Simulation summary

| Formula | Space group | Case | measured | Theory | Remark | Result |
|---|---|---|---|---|---|---|
| H2Na2SSe | Pm, no. 6 | - | - | DFT-r2SCAN | without LO-TO splitting | maximum zone-center phonon frequency (no LO-TO splitting) 2631 1/cm |
| AlB2GaN4 | Amm2, no. 38 | - | - | DFT-r2SCAN | doubtful | electron effective mass 0.49 mₑ |
| CHgN2 | P2_1/c, no. 14 | (010)-plane biaxial strain: -1.5% | unstrained CHgN2 (P21/c): volume 15.25 Å³/atom (diffraction) | r2SCAN+rVV10 | - | mean atomic volume 15 A^3/atom |
| AlInP2 | P3m1, no. 156 | - | Al0.5In0.5P (alloy, F-43m): smallest direct gap 2.69 eV (film, 5 K) | DFT-HSE06 | - | calculated smallest valence-to-conduction band gap at the same k-point 2.443 eV |
| Pt7Sn | Fm-3m, no. 225 | - | - | DFT-PBEsol | - | mean atomic volume 16 A^3/atom |
| Cu2ScZn | Fm-3m, no. 225 | - | - | DFT-r2SCAN | - | mean atomic volume 14 A^3/atom |
| Be4OSe3 | P-43m, no. 215 | lattice parameters set to Be4S3O values | - | DFT-r2SCAN | - | static dielectric constant 8 |
| monoclinic InNbO4 | - | external pressure of 8 GPa | InNbO4 (P2/c) at ambient pressure: highest zone-centre phonon 817 cm⁻¹ (powder, Raman spectroscopy) | DFT-r2SCAN | without LO-TO splitting | maximum zone-center phonon frequency (no LO-TO splitting) 843 1/cm |
| Sc3Pt2Ga | P4/mmm | - | - | MACE-MPA-0 (machine-learned potential) | - | mean atomic volume 18 A^3/atom |
| CrCuTe4 | P2/m, no. 10 | - | - | PBEsol+DMFT | - | largest paramagnetic-state d-shell local moment at long times 3.376 μ_B; largest instantaneous d-shell moment m_inst 3.594 μ_B |
| Au2CdSiTe4 | I-42m, no. 121 | - | - | DFT-r2SCAN | - | lowest zone-center optical phonon frequency (negative if imaginary) 11.01 1/cm |
| TiNi2Pb | Fm-3m | - | - | DFT (LDA) | - | mean atomic volume 14 A^3/atom |
| Zr2Ta5NbO12 | P1 | - | - | AM05 | doubtful: it includes the strain energy of another functional's geometry | formation energy from the elements -2.7 eV atom⁻¹ |
| CdKNaO2 | C2/m, no. 12 | - | - | DFT-HSE06 | - | D_calc 3.974 g/cm3; mean nearest-neighbor separation 2.331 Å; a-axis length 12.72 Å; unit-cell parameter b 3.735 Å; c-axis lattice parameter 9.065 Å; conventional unit cell angle β 126.7 deg |
| GeSi | P-6m2, no. 187 | - | Si0.5Ge0.5 (alloy, amorphous): optical gap 1.43 eV (film, hydrogenated a-Si,Ge:H, about 50 at.% Ge, magnetron sputtered, Tauc plot) | DFT-r2SCAN | - | calculated VBM–CBM gap 0.6 eV |
| CuPdRhSc | Pmmm, no. 47 | - | - | vdW-DF3-opt1 | - | average DOS within approximately ±0.2 eV of the Fermi level 0.532 states/eV per atom; average Fermi velocity 4.257 10⁵ m/s |
| Cu3Rh2 | R-3m, no. 166 | - | - | HSE03 | - | calculated VBM–CBM gap 0.0 eV |
| S2Si | Ibam, no. 72 | - | - | DFT-HSE06 | - | calculated smallest valence-to-conduction band gap at the same k-point 3.631 eV |
| BiGe2SbSe5 | Cm, no. 8 | uniaxially strained by +1% along [100] | - | DFT-r2SCAN | without LO-TO splitting | maximum zone-center phonon frequency (no LO-TO splitting) 208 1/cm |
| C4Si2VW | P3m1, no. 156 | lattice parameters set to NbWSi2C4 values | - | PBEsol+DMFT | - | largest paramagnetic-state d-shell local moment at long times 0.094 μ_B; largest instantaneous d-shell moment m_inst 1.688 μ_B; quasiparticle mass enhancement 1.063 |
| AgCa2In | Fm-3m, no. 225 | - | - | SevenNet-0 (machine-learned potential) | - | Hill shear modulus 13.73 GPa; modulus of elasticity (Hill average) 36.72 GPa; elastic stiffness c11 51.44 GPa; elastic stiffness c12 30.52 GPa; elastic stiffness c44 16.48 GPa; Poisson's ratio (Voigt–Reuss–Hill average) 0.337 |
| NbTa2W3 | P-3m1, no. 164 | - | - | DFT-PBEsol | - | incompressibility 259 GPa |
| Ir6WZr | P-6m2, no. 187 | - | - | DFT (LDA) | - | average DOS within approximately ±0.2 eV of the Fermi level 0.433 states/eV per atom |
| CuNa2S4Sb | I-42m, no. 121 | - | - | DFT-HSE06 | - | electron effective mass 0.32 mₑ |